Simulation summary

[PET-OMat-S (machine-learned potential)] Sc3IrGaAl2Ge2 [No. 38]: bulk modulus B0 = 102 GPa
[PET-OMAD-S (machine-learned potential)] Li6YLuP4 [No. 12]: heat of formation = -1.0 eV per atom
[DFT (PBEsol)] InGa3P3Bi [No. 160]: heat of formation = -0.2 eV per atom
[DFT (PBEsol)] MgPb4Te3SSe [No. 8]: bulk modulus B0 = 48 GPa
[DFT (r2SCAN)] AuZn5 [No. 189], biaxially strained by -0.5% in the (0001) plane: lowest ω_opt(Γ) (< 0 if imaginary) = 84.71 1/cm
[SevenNet-0 (machine-learned potential)] In3N2P [No. 156], uniaxial strain ∥ [11-20]: +2%: cell volume per atom = 19 Å^3/atom
[r²SCAN0] InGa3P4 [Amm2]: calculated band gap = 2.9 eV
[HSE12s] BaIrSiO6 [No. 149]: cell volume per atom = 14 Å^3/atom
[DD-RSH-CAM] ordered AlAs0.8Sb0.2 [No. 82]: calculated minimum direct band gap = 2.392 eV
[RPA@r²SCAN] HfNiP [P-6m2] (remark: doubtful: it includes the strain energy of another functional's geometry): heat of formation = -1.0 eV per atom
[DFT (PBEsol)] Ca2AuP [No. 225]: isotropic Poisson ratio (VRH) = 0.257, polycrystalline longitudinal sound velocity = 4.298 km s⁻¹, speed of sound (shear waves, polycrystal) = 2.459 km s⁻¹, Debye temperature derived from elastic moduli = 290.7 K
[hybrid DFT (HSE06)] HgZnSi2P4 [No. 82]: calculated minimum direct band gap = 2.266 eV
[DFT (LDA)] Li2MgZnAs2 [P-4m2], 2 + 2 superlattice: cell volume per atom = 18 Å^3/atom
[DFT (PBEsol)] MgCu3In2 [No. 164] (remark: without LO-TO splitting): highest-frequency Γ mode without LO–TO splitting = 250 1/cm
[rev-vdW-DF2] BaPt3Ag2 [No. 191]: density of electronic states g(E) within roughly 0.2 eV on either side of the Fermi level = 0.347 states/eV per atom
[DFT (r2SCAN)] BaSrAg2P2 [No. 164], biaxially strained by -3.6% in the (0001) plane: ΔE vs. the undeformed cell = 33.11 meV/atom, half-trace of the in-plane stress tensor (compression negative) = -6.176 GPa
[DFT (PBEsol)] BaLaCuSe3 [Cmcm]: low-frequency dielectric constant = 15
[DFT (r2SCAN)] YRhTe [F-43m]: bulk modulus B0 = 106 GPa
[CHGNet 0.3.0 (machine-learned potential)] 9R Cu: total energy with respect to the face-centered cubic phase = -3.46 meV/atom
[DFT (r2SCAN)] NiNbAl2 [No. 123]: product of resistivity and electron mean free path in the ab plane = 12.00 10⁻¹⁶ Ω m², ρλ figure of merit for c-axis transport = 10.57 10⁻¹⁶ Ω m²
[WC] NaFeS3 [No. 148]: lowest ω_opt(Γ) (< 0 if imaginary) = 63.12 1/cm
[DFT (PBEsol)] ordered Cd0.75Zn0.25O [No. 215], biaxially strained by -1% in the (110) plane: cell volume per atom = 15 Å^3/atom
[PET-OMat-S+D3(BJ) (machine-learned potential)] CuAu-I ordered In0.5Ga0.5As [No. 115], +3% strain along the [001] axis, no transverse cell relaxation: ΔE vs. the undeformed cell = 6.142 meV/atom, uniaxial tensile stress (negative in compression) = 2.506 GPa
[PBEsol on HSE06 bands with spin–orbit coupling] ordered In0.5Ga0.5N [No. 115], under an applied pressure of 20 GPa: one-third of the trace of the electron mobility tensor at 300 K = 1673 cm²/Vs, mobility of electrons within the basal plane at T = 300 K = 1697 cm²/Vs, electron mobility parallel to c at 300 K = 1627 cm²/Vs, hole mobility at 300 K averaged over x, y and z = 122.8 cm²/Vs, basal-plane hole mobility at 300 K = 126.7 cm²/Vs, μh (∥ c, 300 K) = 115.0 cm²/Vs
[TASK] Fr2Cs3RbH6 [No. 8] (remark: doubtful): hole conductivity effective mass (directional harmonic mean) = 0.951 m₀
[r²SCAN+rVV10] Y2TiInN [No. 123], lattice parameters set to Y2HfInN values: magnetization M = 0.3 μB per atom
[PET-MAD-S 1.6 (machine-learned potential)] NbRuGe [No. 187]: lowest ω_opt(Γ) (< 0 if imaginary) = 77.60 1/cm
[DFT (PBEsol)] Y3Sc2InN6 [No. 12], uniaxial strain ∥ [010]: +1.2% (remark: without LO-TO splitting): highest-frequency Γ mode without LO–TO splitting = 594 1/cm
[hybrid DFT (HSE06)] ilmenite-type NiTiO3 (remark: not the ground state): cell volume per atom = 10 Å^3/atom; vs measured: volume 10.11 Å³/atom (diffraction)
[AM05] SrPd3Au2 [Cmmm]: cell volume per atom = 19 Å^3/atom
[DFT (r2SCAN)] CdZn2SSe2 [No. 8]: shortest Cd–neighbor distance in the first coordination shell = 2.548 Å, first-shell Cd bond distance (max.) = 2.647 Å
[PBEsol+D3(BJ)] Ag2ZnI4 [I-4]: hole conductivity effective mass (directional harmonic mean) = 0.434 m₀